Simulation summary

MgScNi in P4/mmm was studied in r2SCAN, where its volume per atom equals 17.6 A^3/atom. Within r2SCAN, orthorhombic CoMo2B2 in Immm is found to have a volume per atom of 10.1 A^3/atom. FeCo2PdNi4 in Pmmm was studied in PBEsol, where its volume per atom equals 11.1 A^3/atom. rhombohedral UO2F2 in R-3m was studied in rVV10, where its volume per atom equals 15.6 A^3/atom. In the lab, it shows a volume of 16.03 Å³/atom (diffraction). Within SevenNet-l3i5 (machine-learned potential), hexagonal SnAuHf4N2 in P-6m2 is found to have a volume per atom of 16.6 A^3/atom. tetragonal Pd5Pt4Ge4 in I4/m was studied in r2SCAN, where its volume per atom equals 15.3 A^3/atom. monoclinic PbCu4GeS4Se2 in Cm was studied in r2SCAN+rVV10, where its volume per atom equals 20.4 A^3/atom. Within PET-OMAD-S (machine-learned potential), triclinic ordered In0.125Ga0.375Al0.5Sb0.125As0.875 in P1 is found to have a volume per atom of 24.2 A^3/atom. trigonal Ca3N2 in P-3m1 was studied in SevenNet-l3i5+D3(BJ) (machine-learned potential), where its volume per atom equals 16.8 A^3/atom. Au2Cu in I4/mmm was studied in MACE-MPA-0 (machine-learned potential), where its volume per atom equals 16.1 A^3/atom. Ti4FeRu3Al8 in P-43m was studied in HSE06, where its volume per atom equals 13.9 A^3/atom. rhombohedral Cu2Sb3 in R-3c was studied in MACE-MPA-0 (machine-learned potential), where its volume per atom equals 22.2 A^3/atom.